Computed values

dicalcium germanide in No. 62 by PBE0 -> theoretical minimum vertical gap between the valence and conduction bands 1.34 eV
Hg3Cs2I8 in No. 8 by HSE06+D3 (remark: it relaxed far from the starting structure) -> cell volume per atom 42.6 A^3/atom; vs experimental value: volume = 45.23 Å³/atom (294 K, diffraction)